CdZn3Te4 [P-4m2], neutral Zn vacancy (site 1 of 2), 32-atom cell | DFT-HSE06 (remark: doubtful: the run may have ended in a false, metastable or unconverged electronic or spin state) | computed width of the largest electronic gap close to E$_F$ 1.870 eV | computed energy gap between occupied and unoccupied states 0.000 eV
Mn2Sb2O7 [Fd-3m] | DFT-r2SCAN (remark: not the ground state) | computed width of the largest electronic gap close to E$_F$ 0.203 eV | computed energy gap between occupied and unoccupied states 0.203 eV
triclinic Ge$_4$RuP$_4$ [P1, #1], As replacing P (As$_{\mathrm{P}}$) (site 4 of 4), 1 out of 16 | TASK | computed width of the largest electronic gap close to E$_F$ 1.457 eV | computed energy gap between occupied and unoccupied states 1.457 eV
rhombohedral Ba$_3$La$_4$O$_9$ [R3, #146] | DFT-HSE06 | computed width of the largest electronic gap close to E$_F$ 4.398 eV | computed energy gap between occupied and unoccupied states 4.398 eV
Hf2PtS6 [P-3m1] | DD-r2SCANH | computed width of the largest electronic gap close to E$_F$ 1.560 eV | computed energy gap between occupied and unoccupied states 1.560 eV
monoclinic AuBiOSe [P2$_1$, #4], Te replacing Se (Te$_{\mathrm{Se}}$) (site 1 of 2), 1 out of 8 | DD-PBE0 | computed width of the largest electronic gap close to E$_F$ 1.067 eV | computed energy gap between occupied and unoccupied states 1.067 eV
Mg2ZnO3 [P4/mmm], Bi substituting for Zn, 1 in 8 | DFT (LDA) | computed width of the largest electronic gap close to E$_F$ 1.421 eV | computed energy gap between occupied and unoccupied states 0.000 eV
CdI2-type HfSe$_2$, I replacing Se (I$_{\mathrm{Se}}$), 1 out of 18 | HSE06+D3(BJ) | computed width of the largest electronic gap close to E$_F$ 1.204 eV | computed energy gap between occupied and unoccupied states 0.000 eV [measured: undoped HfSe2 (P-3m1): band gap 1.24 eV (300 K, transmittance and thermoreflectance)]
rock-salt ZnO [Fm-3m], Si substituting for Zn, 1 in 16 | DFT-r2SCAN (remark: doubtful: the moment doesn't fit the electron count, so bands are partly filled on this k-mesh) | computed width of the largest electronic gap close to E$_F$ 1.027 eV | computed energy gap between occupied and unoccupied states 0.000 eV [measured: undoped ZnO (hexagonal, P63mc): band gap 3.3 eV]
Rb4HCl2Br [P2/m], neutral Cl vacancy (site 2 of 2), 32-atom cell | WC | computed width of the largest electronic gap close to E$_F$ 2.517 eV | computed energy gap between occupied and unoccupied states 0.134 eV
wurtzite GaP [P6$_3$mc, #186] | DFT-HSE06 | computed width of the largest electronic gap close to E$_F$ 2.279 eV | computed energy gap between occupied and unoccupied states 2.279 eV [measured: GaP (P63mc): band gap 2.19 eV (nanostructure, film, 10 K, photoluminescence excitation)]
ilmenite-type ZnSiO$_3$ [R$\bar{3}$, #148] | HSEsol | computed width of the largest electronic gap close to E$_F$ 5.921 eV | computed energy gap between occupied and unoccupied states 5.921 eV